When C6H2Cl2O4 (P21/c) is calculated with HSE06+D3(BJ), the calculated band gap E<sub>g</sub> is 2.08 eV.
We ran r2SCAN+SOC on cubic GeRu<sub>3</sub> (Pm-3m) and found that its mean density of states in a window of roughly ±0.2 eV centred on E<sub>F</sub> is 1.098 states/eV per atom, its largest local spin magnetic moment μ<sub>spin</sub> is 1.090 μB and its magnitude of the largest atomic orbital magnetic moment is 0.064 μB.
When RuCo2PdNi4 (Pmmm) is calculated with GGA-PBEsol, the density ρ is 10.25 g/cm3, the mean NN distance is 2.487 Å, the cell length a is 3.538 Å, the b is 3.625 Å, the c is 7.074 Å and the avg. NN distance at the Ru site (12 neighbors) is 2.503 Å.
When tetragonal GeInLi<sub>2</sub>Sr (I4mm) is calculated with PET-OMAD-S (machine-learned potential), the bulk elastic modulus is 28 GPa.
We ran r²SCAN on monoclinic Ca<sub>2</sub>PbPd<sub>2</sub>Sn<sub>3</sub> (Cm) and found that its avg. NN distance at the Pb site (7 neighbors) is 3.098 Å.
We ran GGA-PBEsol on hexagonal niobium carbide (P-6m2) (under uniaxial strain of +1.6% in the [0001] direction) and found that its cell volume per atom is 11.4 A^3/atom. Measurements on unstrained NbC (Fm-3m) find a volume of 11.16 Å³/atom (diffraction).
When ReSTe (F-43m) (+2% biaxial strain in the (111) plane) is calculated with GGA-PBEsol, the calculated band gap E<sub>g</sub> is 0.00 eV.
When trigonal GeNi<sub>6</sub>Sc<sub>4</sub>Si (P-3m1) is calculated with MACE-MPA-0 (machine-learned potential), the cell volume per atom is 14.1 A^3/atom.